rVV10 run on Mg2Si (Fm-3m) finished: V/N = 21.4 Å³/atom [experiment: volume = 21.34 Å³/atom (diffraction)]
revPBE run on chalcopyrite silver indium selenide finished: V/N = 29.9 Å³/atom [experiment: volume = 27.27 Å³/atom (diffraction)]
r²SCAN+D3 run on orthorhombic PdSe2 (Pbca) finished: V/N = 21.9 Å³/atom [experiment: volume = 21.20 Å³/atom (diffraction)]
HSE06+D3 run on Ba2YCu4O8 (Cmmm) finished: V/N = 13.2 Å³/atom [experiment: volume = 13.42 Å³/atom (11 K, diffraction)]
r²SCAN+rVV10 run on rhombohedral B4C (R-3m) finished: V/N = 7.3 Å³/atom
BLYP run on hexagonal niobium aluminum carbide Nb4AlC3 (P63/mmc) finished: V/N = 13.5 Å³/atom
r²SCAN0 run on face-centered cubic lead finished: V/N = 30.6 Å³/atom [experiment: volume = 30.32 Å³/atom (diffraction)]
GGA-PBEsol run on half-Heusler TiPtSn finished: V/N = 19.4 Å³/atom [experiment: volume = 19.48 Å³/atom (diffraction)]
HSEsol run on rhombohedral manganese bismuth telluride (R-3m) finished: V/N = 31.1 Å³/atom [experiment: volume = 31.69 Å³/atom (diffraction)]
revPBE run on orthorhombic intermetallic VAu2 (Cmcm) finished: V/N = 17.2 Å³/atom [experiment: volume = 15.93 Å³/atom (diffraction)]
revTPSS run on body-centered cubic vanadium finished: V/N = 13.1 Å³/atom [experiment: volume = 13.85 Å³/atom (300 K, diffraction)]
PBE+D3 run on IrAs3 (Im-3) finished: V/N = 19.2 Å³/atom [experiment: volume = 18.97 Å³/atom (diffraction)]